HSEsol run on trigonal S₇Sn₃TeZr (#156), neutral sulfur-site vacancy (site 3 of 7), 36-atom cell finished: density of states within about 0.4 eV of the Fermi energy = 0.145 states/eV per atom
mBEEF run on tetragonal Al₅Co₄Ti (#123) finished: density of states within about 0.4 eV of the Fermi energy = 0.452 states/eV per atom
HISS run on tetragonal Au₃Hf₂Rh (#99), scandium substituting for hafnium (next to 6 Au and 4 Rh), 1 in 8 finished: density of states within about 0.4 eV of the Fermi energy = 0.299 states/eV per atom
DFT (PBEsol) run on Co2B (I4/mcm) finished: density of states within about 0.4 eV of the Fermi energy = 1.055 states/eV per atom, spin polarization near EF = -47.81 %, largest on-site spin moment = 0.970 μB [experiment: ordered moment 0.8 μB (tetragonal CuAl2-type, for Co)]
HSE06 hybrid DFT run on YPd5Al (P4/mmm), Ni substituting for Pd (12-fold site), 1 in 20 finished: density of states within about 0.4 eV of the Fermi energy = 0.251 states/eV per atom
DFT (PBEsol) run on CaMg6Zn6 (P6/mmm) finished: density of states within about 0.4 eV of the Fermi energy = 0.315 states/eV per atom
HSE06 hybrid DFT run on monoclinic MoPt₄Si₆V (#6), neutral vanadium-on-platinum antisite defect (site 3 of 4), 24-atom cell finished: density of states within about 0.4 eV of the Fermi energy = 0.199 states/eV per atom
DFT (PBEsol) run on rhombohedral Ca₃Ni₇Pt₂ (#166), neutral nickel-site vacancy (7-fold site), 36-atom cell finished: density of states within about 0.4 eV of the Fermi energy = 1.062 states/eV per atom, spin polarization near EF = -19.10 %, net spin magnetic moment per cell = 5.761 μB, largest on-site spin moment = 0.345 μB